Calculated properties

Q: What does HSE give for the (10-11) surface of Mg4Zn3 (P63/m) (7.7 Å film)?
A: The calculated band gap is 0.00 eV.

Q: What does r2SCAN+D3(BJ) give for the (11-20) rhombohedral SrPtO3 surface (R-3) (thickness t = 11.1 Å)?
A: The calculated band gap is 0.92 eV.

Q: What does r²SCAN give for monoclinic B8C4SeS3 (C2)?
A: The calculated band gap is 1.44 eV.

Task: estimate the optB86b-vdW result for Mn2AlZn (P4/mmm).
Answer: calculated band gap 0.00 eV

Task: estimate the LDA result for the (001) cubic V surface (Pm-3n) (thickness t = 8.9 Å).
Answer: calculated band gap 0.00 eV
As measured, bulk V (Im-3m) has a band gap of 0 eV (a metal, no gap).

Q: What does HISS give for the (001) tetragonal FePt2 surface (I41/amd) (thickness t = 11.5 Å)?
A: The calculated band gap is 0.00 eV.

Q: What does HSE give for the (110) surface of HfTiNbSn (P4mm) (12.3 Å film)?
A: The calculated band gap is 0.00 eV.

Q: What does HSE give for the (10-10) hexagonal YAlSi surface (P-62m) (thickness t = 18.1 Å)?
A: The calculated band gap is 0.00 eV.

Task: estimate the HISS result for the (100) tetragonal Y2InSn2 surface (P4/mbm) (thickness t = 7.7 Å).
Answer: calculated band gap 0.00 eV

Task: estimate the MS1 result for orthorhombic GeSSe (Pmm2).
Answer: calculated band gap 0.54 eV

Task: estimate the HSE result for the (100) tetragonal CoPtPdNi surface (I-4m2) (thickness t = 3.8 Å).
Answer: calculated band gap 0.00 eV

Task: estimate the HSE result for the (100) orthorhombic BiInSe3 surface (Pnma) (thickness t = 4.9 Å).
Answer: calculated band gap 1.28 eV
As measured, BiInSe3 (alloy, R-3m) has a band gap of 0.85 eV (film, optical).

Q: What does r2SCAN+SOC give for the (100) surface of Ba2Sr6Ca (C2/m) (6.2 Å film)?
A: The calculated band gap is 0.00 eV.

Q: What does HSE12s+SOC give for the (110) surface of fluorite-type PtSn2 (Fm-3m) (6.8 Å film)?
A: The calculated band gap is 0.00 eV.

Q: What does HSE give for tetragonal Au4Al3 (I4/mmm)?
A: The calculated band gap is 0.00 eV.

Q: What does HSE give for the (10-10) trigonal Pb2Sn4S3Se3 surface (P-3m1) (thickness t = 7.2 Å)?
A: The calculated band gap is 0.88 eV.

Task: estimate the HSE result for tetragonal NbGeAs (P4/nmm).
Answer: calculated band gap 0.00 eV

Q: What does GGA-PBEsol give for a (10-11) film of SrO (about 15 Å thick)?
A: The calculated band gap is 1.85 eV.

Task: estimate the HSE result for the (100) tetragonal AcZn2VN4 surface (I-42m) (thickness t = 13.4 Å).
Answer: calculated band gap 1.65 eV

Q: What does GGA-PBEsol give for trigonal Cu3O (P-31m)?
A: The calculated band gap is 0.00 eV.

Task: estimate the mBEEF result for rhombohedral Mn2Se3 (R-3).
Answer: calculated band gap 0.00 eV

Task: estimate the r²SCAN result for tetragonal TbTi2Ga4 (I4/mmm).
Answer: calculated band gap 0.00 eV

Q: What does HSE give for Cs3Rb2CuSb2 (R-3m)?
A: The calculated band gap is 1.53 eV.

Task: estimate the mBEEF result for monoclinic HfPtCd (P21/m).
Answer: calculated band gap 0.00 eV